Simulation summary

DFT-PBE gives Zr₄Ni₃PdSn₄ (space group P4̄3m) an arithmetic mean of the Voigt and Reuss shear moduli of 67.76 GPa, a modulus of elasticity (Hill average) of 171.2 GPa, a max. Γ phonon freq. (computed cell) of 220.9 1/cm, a ΔH_mix relative to ZrNiSn (F4̄3m) and ZrPdSn (F4̄3m) of 7.835 meV atom⁻¹, a Voigt-Reuss-Hill Poisson ratio ν_VRH of 0.264 and an aggregate compressional wave velocity VP of 5.214 km/s.
r2SCAN+D4 gives neutral V_N (site 5 of 6) in Ga₅InN₆ (space group P3m1) (48-atom cell, μi = μi(pure element)) a defect formation energy of 4.0 eV.
DFT-PBEsol predicts that the (100) surface plane of Al₃B₂P₅ (space group Imm2) (d_slab = 7.2 Å) has an ionization energy of 5.5 eV.
DFT-PBE gives a (001)-oriented film of Fe₂Ni₃ (≈13-Å-thick layer, film plane {110} in the underlying cubic frame, outermost Ni exchanged for Pt) a magnetic moment per atom of 1.5 μ_B/atom.
rSCAN predicts that LaCo2As2 (space group I4/mmm) has a magnetic moment per atom of 0.4 μ_B/atom. Measurements on it find a net moment of 0.176 μB/atom (with 1.98 Co atoms per formula unit, at 10 K, from the magnetisation in a field, on a polycrystal).
SevenNet-l3i5 (machine-learned potential) gives the (100) surface plane of GaIn₂NAs₂ (space group I4̄m2) (d_slab = 8.0 Å) a γ_surf of 0.5 J/m2.
DFT-PBE gives C substituting for N (next to 4 Al) in InAlN2 (space group P3m1) (6.25% C) (remark: doubtful) a total magnetic moment per cell of 1 Bohr magnetons.
DFT-PBEsol gives neutral Al_Ga (site 1 of 2) in InGa₂AlSb₄ (space group P1) (32-atom cell, μi = μi(pure element)) a defect formation energy of 0.0 eV.
PET-OMat-S (machine-learned potential) gives neutral V_C (next to 6 Ti) in TiHfCN (space group R3m) (32-atom cell, μi = μi(pure element)) a defect formation energy of 1.2 eV.
RPBE gives neutral V_Si (site 2 of 2) in GeSi₅N₈ (space group I4̄) (28-atom cell, μi = μi(pure element)) (remark: doubtful: it includes the strain energy of another functional's geometry) a defect formation energy of 9.1 eV.
r2SCAN+D3(BJ) gives delta-gallium(II) selenide a calculated band gap of 1.3 eV. Measurements on GaSe (P63mc) find a band gap of 3.5 eV (film, 1 layer, 77 K, scanning tunnelling spectroscopy).
MACE-MPA-0+D3(BJ) (machine-learned potential) predicts that SrPbTi₂O₆ (space group I4̄2m) has a volume of 12 Å³/atom.
PBE+D3(BJ) predicts that NbSnS₂Se₂ (space group Pm) has a DOS near EF (about ±0.2 eV) of 0.403 states/eV per atom.
HSE06@PBE gives neutral S_Se in Ga₂SeS (space group P6̄m2) (simulation box of 32 atoms) a calculated maximum gap around the Fermi energy of 1.845 eV and a calculated energy separation between the highest filled and lowest empty states of 1.845 eV.
DFT-PBEsol predicts that HgZnSe2 (space group P3m1) has a volume of 25 Å³/atom.
PW91 gives GaGe₈Si₃ (space group P1) (near configuration) (remark: doubtful: it includes the strain energy of another functional's geometry) a pair interaction energy (negative = attractive) of -0.034 eV.
DFT-r2SCAN predicts that the (112̄0) surface plane of CuPt-ordered In₂PAs (space group R3m) (d_slab = 4.2 Å) has an EA of 3.5 eV.
DFT-HSE06 predicts that rhombohedral AgBiSe2 (space group R-3m) has a calculated band gap of 0.6 eV. Experimentally, AgBiSe2 (P-3m1) has a band gap of 0.6 eV (at an unstated temperature).
HSE06@PBE gives the (100) surface plane of lithium hafnate (space group C2/m) (d_slab = 18.7 Å) an EA of 1.2 eV.
DFT-r2SCAN gives In₇As₄Sb₃ (space group P1) a calculated energy separation between the highest filled and lowest empty states of 0.038 eV.
DFT-PBEsol predicts that Cu_Mg (site 2 of 3) in Mg₅ZnO₆ (space group C2/m) (10% Cu substitution) has a calculated maximum gap around the Fermi energy of 1.833 eV and a calculated energy separation between the highest filled and lowest empty states of 0.000 eV.
DFT-PBE predicts that In₂Ga₄P₅As (space group Pm) has a calculated maximum gap around the Fermi energy of 0.764 eV and a calculated energy separation between the highest filled and lowest empty states of 0.764 eV.
PET-OMat-S (machine-learned potential) predicts that RhPtPb4 (space group I422) has an elastic tensor component C44 of 12.40 GPa, a Voigt-Reuss-Hill Poisson ratio ν_VRH of 0.387, an aggregate compressional wave velocity VP of 2.756 km/s, a speed of sound (shear waves, polycrystal) of 1.182 km/s and a Debye temperature from elastic constants of 138.3 K.
PBE+D3 predicts that Sn₃SiO₈ (space group P2) has a calculated band gap of 1.5 eV.
DFT-r2SCAN predicts that the (001) surface plane of C49 zirconium disilicide (d_slab = 5.5 Å) (remark: doubtful: it includes the strain energy of another functional's geometry) has a γ_surf of 1.7 J/m2.
DFT-PBE gives CsRbCaZnBr₆ (space group F4̄3m) a bulk modulus B of 23 GPa.
PBE+D3(BJ) predicts that a 2D form of BiSbTe₃ (space group C2/m) (1L) has an energy of cleavage of 0.5 J/m2.
DFT-PBE gives neutral V_N (next to 3 Al and 1 Ga) in GaAlN₂ (space group P3m1) (simulation box of 32 atoms) a mean outward displacement of first-shell atoms from the defect site of -0.032 Å and a largest host-atom relaxation distance of 0.148 Å.
PET-OMat-S (machine-learned potential) gives neutral V_Sn (8-fold site) in Sn₂GeSiO₈ (space group I4̄) (24-atom cell, μi = μi(pure element)) a defect formation energy of 10.4 eV.
PBE+D3(BJ) predicts that WMo₂S₃Se₃ (space group Cm) has a calculated lowest direct bandgap of 1.369 eV.
DFT-PBE gives the (110) surface plane of LiCuH₂ (space group I4̄2d) (d_slab = 7.5 Å) an EA of 2.6 eV.
MS2 gives the (100) surface plane of TiSi2-type titanium digermanide (d_slab = 6.3 Å) (remark: doubtful: it includes the strain energy of another functional's geometry) a γ_surf of 1.9 J/m2.